First-principles data

DFT-PBEsol gives CaBe2Ge2-type SrPt₂As₂ (under uniaxial strain of -1.5% in the [100] direction) (remark: doubtful: the k-mesh, or the interpolation on it, may be too coarse) a density of states within about 0.2 eV of the Fermi level of 0.615 states/eV per atom.

DFT (LDA) predicts that SnMoSe2Te2 (P3m1) has a density of states within about 0.2 eV of the Fermi level of 0.330 states/eV per atom.

WC predicts that TiTaCo₆ (P4/mmm, no. 123) (+4.5% (100) biaxial strain, out-of-plane dimension fixed) has a density of states within about 0.2 eV of the Fermi level of 1.113 states/eV per atom, a spin polarisation near the Fermi level of -83.43 % and a largest spin moment on one atom of 1.121 μB.

Experiment gives CoPt (P4/mmm) an ordered moment of 1.7 μB (powder, for Co, neutron diffraction). DFT-PBEsol gives Bh-ordered CoPt a density of states within about 0.2 eV of the Fermi level of 0.973 states/eV per atom, a mean Fermi velocity of 3.743 10⁵ m/s, a spin polarisation near the Fermi level of -62.67 % and a largest spin moment on one atom of 1.915 μB.

DFT-PBE gives TaNb₂CN₂ (Cm, no. 8) a density of states within about 0.2 eV of the Fermi level of 0.455 states/eV per atom.

DFT-PBE gives WRe (Cmmm) (at 16 GPa) a density of states within about 0.2 eV of the Fermi level of 0.800 states/eV per atom and an enthalpy relative to the CsCl type structure of 29.09 meV/atom.

DFT-PBE predicts that ordered VSe₀.₅S₀.₅ (Pmmn, no. 59) (+1.6% (010) biaxial strain) has a density of states within about 0.2 eV of the Fermi level of 0.872 states/eV per atom.

DFT-PBE predicts that SiGa (I4̄m2, no. 119) has a density of states within about 0.2 eV of the Fermi level of 0.446 states/eV per atom and a mean Fermi velocity of 11.29 10⁵ m/s.

DFT-PBE gives Ti₃Hf₂C₂N₃ (Cm, no. 8) a density of states within about 0.2 eV of the Fermi level of 0.309 states/eV per atom.

PBE+D3(BJ) gives FeTaS4 (P-6m2) (+3% biaxial strain in the (0001) plane, other dimensions held) a density of states within about 0.2 eV of the Fermi level of 0.673 states/eV per atom, a spin polarisation near the Fermi level of -20.51 %, a largest spin moment on one atom of 1.650 μB, an energy relative to the unstrained cell of 19.75 meV/atom and a mean in-plane stress, positive in tension of 5.752 GPa.

DFT (LDA) predicts that fluorite-type ScH₂ has a density of states within about 0.2 eV of the Fermi level of 0.246 states/eV per atom and a mean Fermi velocity of 5.419 10⁵ m/s.

DFT-r2SCAN gives InFeNP (Pmm2) (+1.5% biaxial strain in the (001) plane) a density of states within about 0.2 eV of the Fermi level of 0.497 states/eV per atom and a mean Fermi velocity of 3.942 10⁵ m/s.

revPBE gives NbWAsP₃ (Cm, no. 8) (at p = 4 GPa) a density of states within about 0.2 eV of the Fermi level of 0.388 states/eV per atom.

rev-vdW-DF2 gives Ge₂SbGaTe₅ (P3m1, no. 156) (-2.4% (0001) biaxial strain) (remark: doubtful) a density of states within about 0.2 eV of the Fermi level of 0.349 states/eV per atom and an energy relative to the unstrained cell of 7.661 meV/atom.

Experimentally, Ti (P63/mmc) has a shear modulus of 43.4 GPa (single crystal, Hill average of measured single-crystal constants) and a Young's modulus of 103 GPa (298 K, wire). DFT (LDA) gives face-centered cubic Ti a density of states within about 0.2 eV of the Fermi level of 1.575 states/eV per atom, a mean Fermi velocity of 3.800 10⁵ m/s, a shear modulus (Hill average) of 35.94 GPa, a Young's modulus (Hill average) of 98.35 GPa, an elastic constant C11 of 148.1 GPa and an elastic constant C12 of 112.4 GPa.

DFT (LDA) gives Li₂Y (Fd3̄m, no. 227) a density of states within about 0.2 eV of the Fermi level of 0.860 states/eV per atom, a shear modulus (Hill average) of 9.11 GPa, a Young's modulus (Hill average) of 24.62 GPa, an elastic constant C11 of 42.97 GPa, an elastic constant C12 of 19.95 GPa and an elastic constant C44 of 7.79 GPa.